{"formula": "nickel cobalt hafnium oxide (NiCo₂HfO₆)", "sg": "R3", "xc": "PBEsol", "maximum atom-resolved spin moment [μB]": 1.436}
{"formula": "BrCl₂Rb", "sg": "R3̄m", "case": "biaxially strained by -2% in the (0001) plane", "xc": "LDA", "hole conductivity effective mass (directional harmonic mean) [mₑ]": 2.041, "total energy per atom referenced to zero strain [meV atom⁻¹]": 3.614, "mean in-plane stress σ_∥ (positive = tensile) [GPa]": -1.163}
{"formula": "ScVO3", "sg": "Pnma", "case": "+1% uniaxial strain along [010]", "xc": "Hartree-Fock", "total magnetic moment per atom [Bohr magnetons per atom]": 0.40}
{"formula": "yttrium iron cobalt germanide (Y₂Fe₃CoGe₄)", "sg": "C222", "xc": "PBEsol", "DOS near E_F (about ±0.2 eV) [states/eV per atom]": 0.776, "spin polarization ratio near the Fermi energy [%]": -24.72, "maximum atom-resolved spin moment [μB]": 0.534}
{"formula": "VTe", "sg": "Cmcm", "case": "+1.2% uniaxial strain along [100]", "xc": "SevenNet-0 (machine-learned potential)", "remark": "doubtful: it relaxed to a cell whose proportions differ from the given one's by over 8%", "V/N [Å^3/atom]": 22.1, "expt.": "unstrained VTe (P63/mmc): volume 20.61 Å³/atom (diffraction)"}
{"formula": "lithium silicide (Li₈Si)", "sg": "I4/mmm", "xc": "WC", "DOS near E_F (about ±0.2 eV) [states/eV per atom]": 0.318}
{"formula": "cobalt nickel antimonide (CoNi₂Sb₈)", "sg": "P1̄", "xc": "BEEF-vdW", "DOS near E_F (about ±0.4 eV) [states/eV per atom]": 0.520}
{"formula": "Cu-Bi compound CuBi", "sg": "Pmma", "case": "biaxially strained by +2% in the (001) plane", "xc": "r2SCAN+D3(BJ)", "maximum first-shell bond length around copper [Å]": 3.218, "out-of-plane strain normal to (001) [%]": -1.497}